Ga (space group I-43d), -0.5% biaxial strain in the (111) plane; PBE; V/N 18.9 Å³ per atom [expt.: unstrained Ga (Cmcm): volume = 18.68 Å³/atom (257 K, diffraction)]
NiPd (space group P-3m1), -3% biaxial strain parallel to (0001); MACE-MPA-0 (machine-learned potential); V/N 12.9 Å³ per atom
HLiO (space group P4/nmm), -2% biaxial strain parallel to (001); r2SCAN+D4; V/N 8.3 Å³ per atom [expt.: unstrained HLiO (P4/nmm): volume = 9.08 Å³/atom (diffraction)]
AlGa2InS6 (space group R3), uniaxial strain ε = +3% along [11-20]; LDA; V/N 18.5 Å³ per atom